Calculated properties

Task: estimate the CHGNet 0.3.0 (machine-learned potential) result for TiBiFe2O6 (space group R3) (under biaxial strain of +2% in the (0001) plane).
Answer: cell volume per atom 12 Å³ per atom

Experimentally, YBi2O4Cl (P4/mmm) has a volume of 16.46 Å³/atom (diffraction).
Q: What does r2SCAN meta-GGA give for YBi2O4Cl (space group P4/mmm)?
A: The cell volume per atom is 17 Å³ per atom.

Task: estimate the MACE-MPA-0 (machine-learned potential) result for cubic GdNiSb.
Answer: cell volume per atom 22 Å³ per atom

Q: What does GFN1-xTB (tight binding) give for AgCuCl2 (space group P3m1) (P = 6 GPa)?
A: The cell volume per atom is 21 Å³ per atom.

Task: estimate the GFN1-xTB (tight binding) result for Ti2CN (space group Pmm2) (+1.6% uniaxial strain along [010]).
Answer: cell volume per atom 10 Å³ per atom

In experiments on unstrained CrSi2 (P6422), the volume is 12.02 Å³/atom (diffraction).
Q: What does r2SCAN meta-GGA give for CrSi2 (space group P6422) (-2.4% uniaxial strain along [0001])?
A: The cell volume per atom is 11 Å³ per atom.

Q: What does vdW-DF-C09 give for Ni3Sn3Sb (space group Cm)?
A: The cell volume per atom is 18 Å³ per atom.

Task: estimate the PET-OMat-S (machine-learned potential) result for In6AlAs5Sb2 (space group Cm) (+1% uniaxial deformation along [010]).
Answer: cell volume per atom 31 Å³ per atom

Task: estimate the GGA-PBEsol result for ordered Hf0.75Zr0.25O2 (space group I-42m) (+2% uniaxial deformation along [001]).
Answer: cell volume per atom 11 Å³ per atom

Task: estimate the MACE-MPA-0 (machine-learned potential) result for LaSc2N3 (space group P-3m1).
Answer: cell volume per atom 14 Å³ per atom

Task: estimate the PET-MAD-S 1.6 (machine-learned potential) result for Cs2CuYCl6 (space group Fm-3m).
Answer: cell volume per atom 28 Å³ per atom

Experimentally, AlAs (F-43m) has a volume of 22.67 Å³/atom (diffraction).
Task: estimate the PET-MAD-S 1.6 (machine-learned potential) result for cubic AlAs.
Answer: cell volume per atom 23 Å³ per atom